Calculated properties

formula, space group, case, method, remark, CBM depth below vacuum [eV], experiment
orthorhombic GeSe, -, "nanosheet, N = 3 layers", LDA, -, 4.1, GeSe (Pnma): electron affinity = 4.27 eV (ionisation energy less the band gap)
GaS, "R-3m, rhombohedral", "nanosheet, N = 3 layers", revPBE+D3(BJ), -, 3.7, -
(10-10)-oriented wurtzite MgTe surface, "P63mc, hexagonal", 15.8-Å-thick slab, LDA, -, 3.9, -
Sn2BiSb3Te8, "Cm, monoclinic", "nanosheet, N = 2 layers", HSE06@PBE, -, 4.2, -
Ge2NBr, "Pmn21, orthorhombic", "nanosheet, 1L", optB88-vdW, -, 4.4, -
(100)-oriented Na4MgTe2Cl2 surface, "I4/mmm, tetragonal", 8.8-Å-thick slab, r²SCAN, -, 2.6, -
(10-10)-oriented ZrSiC2 surface, "P63mc, hexagonal", 14.2-Å-thick slab, GGA-PBEsol, -, 3.0, -
low cristobalite (SiO2), -, "(001) slab, 7.1-Å-thick slab", HSE06@PBE, -, 4.2, "SiO2 (amorphous): electron affinity = 0.9 eV (300 K, approximate)"
(100)-oriented In5AsSb4 surface, "I-4m2, tetragonal", 4.7-Å-thick slab, r²SCAN, -, 4.0, -
In2AlAs2Sb, Imm2, "(100) surface, 6.4 Å film", WC, -, 4.5, -
(001)-oriented TiGe2O6 surface, "C2, monoclinic", 11.6-Å-thick slab, r²SCAN, "doubtful: the cells may differ in a second way, such as a distortion that only some of them made, so their differences needn't come from the stated change", 4.8, -
(001)-oriented rock salt YN surface, -, 14.7-Å-thick slab, r²SCAN, -, 2.8, -
Ge2N2O, -, "(110) slab, ~9 Å thick, outermost N replaced by As", HSEsol, -, 5.0, -
In5GaSe6, -, nanosheet, PBE+rVV10L, doubtful, 4.2, -
(11-20)-oriented Mg2AsCl surface, "R3m, rhombohedral", 4.4-Å-thick slab, HSE, -, 3.4, -
(100)-oriented InGa2P2Sb surface, "I-4m2, tetragonal", 8.2-Å-thick slab, r²SCAN, -, 4.0, -